DFT results

GGA-PBEsol predicts that the (100) surface of BeCdSe2 (Pna2_1, No. 33) (16.8 Å thick) has a calculated lowest direct bandgap of 1.933 eV.
SOGGA predicts that the (11-20) surface of MgBe2P2 (P-3m1, No. 164) (12.7 Å thick) has a calculated lowest direct bandgap of 0.894 eV.
sX-LDA predicts that the (010) surface of Sr3As2 (Immm) (6.0 Å film) has a calculated lowest direct bandgap of 0.697 eV.
HSE predicts that the (110) surface of Sr2SnS3 (C2/c, No. 15) (10.8 Å thick) has a calculated lowest direct bandgap of 2.717 eV.
r2SCAN+D3(BJ) gives a sheet of ZrSnS3Se (Pmn21) (3 layers) a calculated lowest direct bandgap of 1.033 eV.
As measured, bulk Cs2SnCl6 (cubic vacancy-ordered double perovskite, Fm-3m) has an optical gap of 3.97 eV (powder, UV-visible reflectance/absorption). r2SCAN+SOC gives the (10-10) surface of Cs2SnCl6 (cesium chlorostannate) (P-3m1, No. 164) (12.5 Å thick) a calculated lowest direct bandgap of 3.306 eV.
r²SCAN gives the (010) surface of InGa2PSb2 (Cm) (6.4 Å film) a calculated lowest direct bandgap of 0.849 eV.
HISS+SOC gives the (110) surface of YSO (Cmce, No. 64) (7.7 Å thick) a calculated lowest direct bandgap of 3.654 eV.